First-principles data

Q: What does r2SCAN (on a learned potential's structures, which DFT didn't relax again where its forces were small, with any size correction from that potential's own relaxations) give for CrO4Zn (#63) (ion: Cu, by: interstitial, directions: 1)?
A: The Em(Cu_i) is 1.33 eV.

Q: What does r2SCAN meta-GGA give for Bi2Rh (#14)?
A: The density is 11.63 g/cc, the E_compound − E_competing phases is -39 meV/atom, the cohesive energy is 3.56 eV/atom and the density of states at the Fermi level is 0.17 per eV per atom.
When it is measured, the density is 12.06 g/cm³ (α, powder, 293 K, annealed at 250 C, immersion in CCl4).

Task: estimate the r2SCAN meta-GGA result for Ba6P3Pt3Sr2 (#146).
Answer: net magnetic moment μ 0.00 μB/atom

Q: What does r2SCAN meta-GGA give for AcAlGe (I41md)?
A: The volume is 25.8 Å^3/atom.

Q: What does r2SCAN meta-GGA give for interstitial H in ScCu2GeSi (P4/mmm)?
A: The E_bind (single H interstitial) is -0.96 eV, the relaxation volume Ω_rel of an interstitial hydrogen atom is 2.5 Å3 and the change in total magnetic moment of the cell on adding one H atom is 0.00 Bohr magnetons.

Task: estimate the r2SCAN meta-GGA result for B4Mo4Zn (#115).
Answer: density 8.47 g/cc, E_compound − E_competing phases 24 meV/atom, cohesive energy 5.86 eV/atom and density of states at the Fermi level 0.30 per eV per atom

Q: What does r2SCAN+rVV10 give for Al5N5Ti9 (#156)?
A: The calculated VBM–CBM gap is 0.00 eV.

Q: What does DFT (PBE) give for LaIr2Al2 (P4/nmm)?
A: The formation energy per atom is -0.88 eV/atom.

Task: estimate the DFT code (rVV10) result for MOF-74(Cd) with 2 out of 6 Cd atoms replaced by Ni and H on the aromatic rings.
Answer: binding energy of PH3 76.8 kJ/mol, binding energy of CO2 43.6 kJ/mol, Di 11.0 Å and pore-limiting diameter (PLD) 9.9 Å

Q: What does r2SCAN meta-GGA give for Cu3Ga (#194)?
A: The density is 8.94 g/cc, the E_compound − E_competing phases is -5 meV/atom, the cohesive energy is 3.73 eV/atom and the density of states at the Fermi level is 0.30 per eV per atom.

Task: estimate the r2SCAN meta-GGA result for AuN2Zr3 (#129).
Answer: net magnetic moment μ 0.00 μB/atom

Q: What does DFT (PBEsol) give for PdPtSb2 (#164)?
A: The volume is 20.4 Å^3/atom.

Q: What does HSE06 hybrid DFT give for Ga2S4Zn (#11)?
A: The calculated VBM–CBM gap is 2.50 eV.

Task: estimate the VASP (PBEsol with hybrid band edges) result for Ge, doped with 10^19.8 cm⁻³ Ga, grown at 600 °C (remark: an upper limit).
Answer: compensating charge density (log10 of the value in cm⁻³) 12

Task: estimate the HSE06 hybrid DFT result for Ca2PbF8 (C2/m).
Answer: calculated smallest direct band-gap energy Eg,dir 4.78 eV

Q: What does r2SCAN meta-GGA give for the (103) surface plane of Ir2Si2Th (#139)?
A: The surface energy is 1.67 J/m2.

Q: What does the learned potential PET-OMATPES, at its own relaxed structure and not DFT's give for CoGaZn3 (#166)?
A: The V0 (MLIP-relaxed structure) is 16.17 Å^3/atom, the MLIP formation energy (MLIP-relaxed structures) is -0.048 eV/atom and the energy relative to competing phases from a machine-learning potential at its own optimized geometries is 83 meV/atom.

Task: estimate the r2SCAN+rVV10, against HSE06's band edges result for V_{Na} in NaTe2Y (#166).
Answer: donor transition level below the conduction band minimum 1.85 eV

Q: What does r2SCAN meta-GGA give for Al3NiPd2 (#65)?
A: The net magnetic moment μ is 0.00 μB/atom.

Task: estimate the HSE06+D3 result for Hg4O28S5Se3 (#1).
Answer: formation energy per atom -0.88 eV/atom

Task: estimate the DFT code (PBEsol) result for SiO2: α-quartz with 1 N and 2 H added, and 1 O removed, structure b349d9.
Answer: relative energy (starting structure = 0) -0.73 eV

Q: What does r2SCAN+rVV10 give for the (001) surface plane of O5SeTi (#85)?
A: The valence band maximum below the vacuum level is 9.40 eV.

Q: What does HSE06+D3 give for Br2OTi (#12)?
A: The volume is 21.0 Å^3/atom.

Q: What does r2SCAN meta-GGA give for the (101) surface plane of CuS2Zn (#115)?
A: The surface energy is 0.60 J/m2.

Q: What does r2SCAN meta-GGA give for interstitial H in VW2B4 (Immm)?
A: The E_bind (single H interstitial) is -1.64 eV, the relaxation volume Ω_rel of an interstitial hydrogen atom is 3.4 Å3 and the change in total magnetic moment of the cell on adding one H atom is 0.00 Bohr magnetons.

Q: What does VASP (PBEsol) give for SnS grown at 550 °C (anion share 1) with Tl at a doping level of 10^19.55 cm⁻³ (remark: in holes, at the solubility limit)?
A: The log10 of the doping limit in cm⁻³ is 20.68.

Q: What does r2SCAN meta-GGA give for GeHfO6Sr2 (#87)?
A: The volume is 12.3 Å^3/atom.

Q: What does r2SCAN+rVV10 give for MgO6Pb2W (#225)?
A: The net magnetic moment μ is 0.00 μB/atom.

Task: estimate the r2SCAN meta-GGA result for CuSe (#166).
Answer: net magnetic moment μ 0.00 μB/atom

Q: What does HSE06 defect energies with mass action give for WSe2, doped with 10^20.6 cm⁻³ Nb, grown at 1100 °C with anion share 0.65 (remark: an upper limit)?
A: The compensating charge density (log10 of the value in cm⁻³) is 12.

Q: What does an independent-particle absorption spectrum (r2SCAN+rVV10, shifted to HSE06's gap) give for BrCl4Cs3Mg (#140) (gap: HSE06, wavelength: 589, thickness: 500)?
A: The calculated offset of the absorption edge above Eg is 0.16 eV, the real refractive index (589 nm) is 1.66 and the birefringence (λ = 589 nm) is 0.004.

Q: What does r2SCAN meta-GGA give for glaserite-type K3O8ScV2?
A: The volume is 15.2 Å^3/atom.
Experimentally, K3O8ScV2 (P-3m1) has a volume of 15.36 Å³/atom (293 K, diffraction).